r²SCAN predicts that CaLu₂SbN (space group P4/mmm, no. 123) (lattice parameters set to CaLa₂SbN values) has a mean distance to the closest neighbouring atom of 2.701 Å and a mean distance d_avg of the 2 nearest atoms from the Lu site of 2.533 Å.

PBE0 gives Pt₂Cl₅F₃ (space group Cm, no. 8) a calculated min. direct gap of 2.719 eV.

r2SCAN+SOC gives AgInTe2 (space group I-42d) (-0.8% biaxial strain in the (100) plane) a volume of 33.9 Å³ per atom. Experiment gives unstrained AgInTe2 (I-42d) a volume of 33.02 Å³/atom (diffraction).

RS-DDH gives InNbO4 (space group P2/c) a calculated band gap of 5.21 eV.

TM gives Hf₄CoP (space group I422, no. 97) a near-Fermi-level density of states (DOS, window half-width ≈ 0.2 eV) of 0.906 states/eV per atom.

HSE06+D3(BJ) gives ordered Ta₀.₅Nb₁.₅Se (space group P4mm, no. 99) (+3% (001) biaxial strain, out-of-plane dimension fixed) (remark: without LO-TO splitting) a maximum zone-center phonon frequency (no LO-TO splitting) of 273 1/cm.

r²SCAN gives AuAgF₆ (space group R-3, no. 148) a CBM effective mass of 1.27 m0.

rVV10 gives Ga6Se5S (space group P3m1) a ΔH_f of -0.58 eV per atom.

mBEEF predicts that rutile SnO2 (space group P42/mnm) (+1.2% uniaxial strain along [001]) has a volume of 12.2 Å³ per atom. When unstrained SnO2 (P42/mnm) is measured, the volume is 11.91 Å³/atom (diffraction).

HISS gives Cr₇Ge (space group Pm-3, no. 200) (-1% biaxial strain parallel to (001)) a near-Fermi-level density of states (DOS, window half-width ≈ 0.2 eV) of 0.443 states/eV per atom, a strain energy E_s of 4.814 meV/atom and a mean in-plane stress (negative in compression) of -7.029 GPa.

r²SCAN gives GeSi₆C (space group P3m1, no. 156) a lowest zone-center optical phonon frequency (negative if imaginary) of 72.58 1/cm.

optB88-vdW gives In2Ga2S3Se (space group Cm) a calculated min. direct gap of 0.929 eV.

SevenNet-l3i5 (machine-learned potential) predicts that CaPt₂SiGe (space group I4mm, no. 107) has a Voigt–Reuss–Hill shear modulus of 13.10 GPa, an aggregate Young's modulus Y (VRH) of 37.58 GPa, an elastic stiffness c11 of 129.4 GPa, an elastic stiffness c12 of 57.31 GPa, an elastic stiffness c13 of 89.29 GPa and an elastic stiffness c33 of 147.4 GPa.

GGA-PBEsol predicts that ordered BaAuAgSn₀.₅Ge₁.₅ (space group C2, no. 5) has a mean separation ⟨d⟩ between germanium and its 5 closest neighbors of 2.645 Å and a mean separation ⟨d⟩ between tin and its 5 closest neighbors of 2.805 Å.

r2SCAN+D3(BJ) predicts that Se₂Br (space group C2/m, no. 12) has a ρ of 4.706 g cm⁻³, a mean distance to the closest neighbouring atom of 2.562 Å, a cell parameter a of 13.17 Å, a cell length b of 3.649 Å, a lattice parameter c of 7.652 Å and a lattice parameter β (conventional cell) of 114.1 degrees.

GGA-PBEsol predicts that ordered TaW₀.₅Mo₀.₅N₂ (space group Pmm2, no. 25) has a lowest zone-center optical phonon frequency (negative if imaginary) of 75.68 1/cm.

LDA predicts that L21 MgSnNi₂ has a near-Fermi-level density of states (DOS, window half-width ≈ 0.2 eV) of 0.465 states/eV per atom and a ⟨v_F⟩ of 6.844 10⁵ m/s.

r²SCAN predicts that CdZn₂STe₂ (space group I-4m2, no. 119) has a ΔH_f of -0.63 eV per atom.

r²SCAN gives ordered Mg₀.₂₅Zn₀.₇₅S₀.₇₅Se₀.₂₅ (space group Amm2, no. 38) (-1% biaxial strain parallel to (001)) a strain energy E_s of 1.065 meV/atom and a mean in-plane stress (negative in compression) of -0.818 GPa.

r²SCAN predicts that ordered Si₀.₅Sn₀.₅ (space group P-6m2, no. 187) (P = 1 GPa) has a volume of 26.7 Å³ per atom.

optB88-vdW gives iodyl fluoride (space group Cc, no. 9) a volume of 14.9 Å³ per atom.

r2SCAN+D3(BJ) gives Li₆InSn (space group P-6m2, no. 187) (lattice parameters set to Mg₆InSn values) a near-Fermi-level density of states (DOS, window half-width ≈ 0.2 eV) of 0.425 states/eV per atom.

evGW@r2SCAN gives Ge₂BiSbSe₅ (space group Cm, no. 8) (-1% [100] uniaxial strain) a calculated min. direct gap of 0.429 eV.

PET-MAD-S 1.6 (machine-learned potential) gives HfZrCTe (space group P6₃mc, no. 186) a B_0 of 136 GPa.